According to rVV10, orthorhombic AlB3N4 (Imm2) has a formation energy of -0.91 eV per atom.
According to DFT (PBE), orthorhombic Y2GaAlN4 (Pmm2) has a volume of 13.9 Å³ per atom.
According to optB86b-vdW, Ba2MnHgS4 (P4/mmm) has a density of states within about 0.2 eV of the Fermi level of 0.245 states/eV per atom, a spin polarisation near the Fermi level of -71.05 % and a largest spin moment on one atom of 3.791 μB.
According to vdW-DF-C09, Sc2InGaO6 (P-3m1) has a mean electron effective mass of 0.28 electron masses.
According to SevenNet-l3i5 (machine-learned potential), orthorhombic cadmium orthosilicate (Pbam) has a volume of 11.3 Å³ per atom.
At the DFT (PBEsol) level, Fe7Co4Ni3 (P4/mmm) (-2.25% uniaxial strain along [001]) shows a lattice constant a of 2.882 Å, a lattice constant c of 18.48 Å, a density of 8.687 g/cm³, a mean distance to the nearest neighbour of 2.426 Å, a shortest distance from Ni to its first shell of neighbours of 2.426 Å and a longest distance from Ni to its first shell of neighbours of 2.882 Å.
At the DFT (PBE) level, CaNiAl9 (P63/mmc) shows a net magnetic moment of 0.00 μB per atom.
At the PBE0 level, cubic calcium fluoride (Fm-3m) shows a calculated smallest direct gap of 10.21 eV. As measured, CaF2 (Fm-3m) has a smallest direct gap of 12.1 eV (far-UV reflectance).
According to PBE+D3(BJ), tetragonal niobium pentafluoride (I4/m) has a calculated band gap of 4.51 eV.
According to DFT-LDA, cubic zinc telluride (+1.6% isotropic strain within the (001) plane) has a calculated band gap of 0.95 eV. When unstrained ZnTe (F-43m) is measured, the band gap is 2.2 eV (approximate).
At the SCAN level, hexagonal vanadium nitride (P6_3mc) (+1% isotropic strain within the (0001) plane) shows a volume of 10.6 Å³ per atom. Experimentally, unstrained VN (Fm-3m) has a volume of 8.79 Å³/atom (diffraction).
At the DFT (PBE) level, Hg2CdTe3 (C2) (+1.2% biaxial strain in the (001) plane) shows a longest distance from Hg to its first shell of neighbours of 2.731 Å and a strain normal to the (001) plane of -0.678 %.